First-principles data

DFT-PBEsol run on Al3B3N3P2Sb (No. 157), under biaxial strain of +0.75% in the (0001) plane finished: volume = 12.5 Å^3/atom
DFT (LDA) run on AgAl2CuNi2 (No. 38) (remark: doubtful: it includes the strain energy of another functional's geometry) finished: formation energy = -0.31 eV/atom
LAK run on Sn3Te4 (R-3m), +1.5% biaxial strain in the (0001) plane, other dimensions held finished: N(E) within ~0.2 eV of EF = 0.197 states/eV per atom
TPSS run on CoCuRbTe2 (No. 119) finished: net magnetization = 0.51 Bohr magnetons per atom
DFT-PBEsol run on AgBGeS4 (No. 82) finished: electron effective mass m* = 0.38 m0
DFT-PBEsol run on PtCu15 (P-6m2) finished: bulk modulus B = 174 GPa
DFT-PBEsol run on MgAg2TeSe4 (Imma) finished: volume = 21.6 Å^3/atom
DFT-r2SCAN run on AgCuSiTe4Zn (No. 82) finished: isotropic shear modulus μ (Hill approximation) = 21.65 GPa, Hill-averaged Young's modulus = 57.03 GPa, elastic stiffness coefficient c11 = 70.62 GPa, elastic stiffness coefficient c12 = 41.85 GPa, elastic stiffness coefficient c13 = 42.87 GPa
DFT-HSE06 run on Pb5SSe2Te2 (No. 44), under uniaxial strain of +1.5% in the [010] direction, other dimensions fixed finished: mean NN distance = 3.074 angstrom, shortest Pb nearest-neighbour distance = 3.007 angstrom, first-shell Pb bond distance (max.) = 3.253 angstrom
DFT-PBEsol run on Au4Hf2Pd3 (No. 12) finished: N(E) within ~0.2 eV of EF = 0.315 states/eV per atom, isotropic shear modulus μ (Hill approximation) = 63.64 GPa, Hill-averaged Young's modulus = 171.6 GPa, polycrystalline Poisson's ratio ν (Hill average) = 0.348, aggregate compressional wave velocity VP = 4.094 km s⁻¹, shear sound speed (polycrystalline) = 1.974 km s⁻¹
DFT-PBEsol run on Ge3SSn3Te5 (No. 8) finished: cell parameter a = 22.10 angstrom, unit cell dimension b = 4.239 angstrom, c lattice constant = 7.458 angstrom, crystallographic density Dx = 6.269 g cm⁻³, mean NN distance = 2.826 angstrom, β angle of the conventional unit cell = 109.4 degrees
DFT-PBEsol run on GePdPtSi (No. 6) finished: volume = 15.4 Å^3/atom
HSEsol run on In2PSb (No. 115), under an applied pressure of 1.5 GPa finished: calculated energy band gap = 0.00 eV
DFT-PBEsol run on AsAuC2Ti4 (No. 187), under uniaxial strain of +4.5% in the [11-20] direction, other dimensions fixed finished: N(E) within ~0.2 eV of EF = 0.694 states/eV per atom, strain-induced change in total energy = 17.81 meV atom⁻¹, uniaxial stress (+ tensile, − compressive) = 9.946 GPa
DFT-PBEsol run on InMn5 (No. 65), uniaxially strained by -2% along [010] finished: N(E) within ~0.2 eV of EF = 0.996 states/eV per atom, near-EF spin polarization = 2.55 %, largest atomic spin magnetic moment = 3.063 Bohr magnetons, strain-induced change in total energy = 2.021 meV atom⁻¹, uniaxial stress (+ tensile, − compressive) = -2.578 GPa
r2SCAN+D3(BJ) run on NbPt3Se6Te2 (No. 156) (remark: doubtful) finished: c lattice constant = 22.20 angstrom
DFT-r2SCAN run on NaO7S2Ta (No. 63) finished: calculated energy band gap = 3.06 eV
LAK run on Fe4GaIr2Si (No. 115) finished: net magnetization = 1.45 Bohr magnetons per atom
DFT-HSE06 run on H4In4KP4Rb3 (No. 160) finished: calculated direct band gap = 2.176 eV
DFT (LDA) run on Hg3Mg5S7Se (No. 156), +2% biaxial (0001) strain at constant perpendicular cell length finished: directional harmonic mean hole mass ⟨1/mh*⟩⁻¹ = 0.356 m0
DFT-HSE06 run on MoSe6Ti3 (No. 148) (remark: doubtful) finished: net magnetization = 0.00 Bohr magnetons per atom
evGW0@r2SCAN run on BrCl5K2Te (No. 107), uniaxially strained by +1.2% along [100] finished: calculated direct band gap = 4.501 eV
DFT-PBEsol run on CFeSi (No. 12), without spin polarization finished: N(E) within ~0.4 eV of EF = 0.603 states/eV per atom, ΔE relative to the FM-initialized calculation = 19.47 meV per Fe atom
DFT-r2SCAN run on Cs3NaSe4 (No. 71) finished: electron effective mass m* = 0.39 m0
PET-MAD-S 1.6 (machine-learned potential) run on As4GaIn3 (No. 38), +4.5% biaxial (001) strain at constant perpendicular cell length finished: strain-induced change in total energy = 42.21 meV atom⁻¹, mean in-plane normal stress in the tension-positive convention = 4.787 GPa
r2SCAN+rVV10 run on Cr2Ru (No. 164) (remark: doubtful) finished: calculated energy band gap = 0.00 eV
DFT-r2SCAN run on BeCd3Se4 (No. 160) finished: volume = 25.9 Å^3/atom
SOGGA11 run on BCo2 (No. 140) finished: N(E) within ~0.2 eV of EF = 1.147 states/eV per atom, near-EF spin polarization = -51.96 %, largest atomic spin magnetic moment = 1.020 Bohr magnetons [experiment: ordered moment = 0.8 μB (tetragonal CuAl2-type, for Co)]
r2SCAN+D3(BJ) run on C6H8O4 (No. 1), +3.6% biaxial (010) strain at constant perpendicular cell length (remark: doubtful) finished: electron effective mass m* = 3.05 m0
SevenNet-0 (machine-learned potential) run on AlCuSe2 (No. 31) finished: formation energy = -0.58 eV/atom
PET-OMat-S (machine-learned potential) run on Sr3As2 (Fdd2) finished: volume = 37.5 Å^3/atom
DFT-PBEsol run on Cd4HgS5 (No. 166) finished: formation energy = -0.43 eV/atom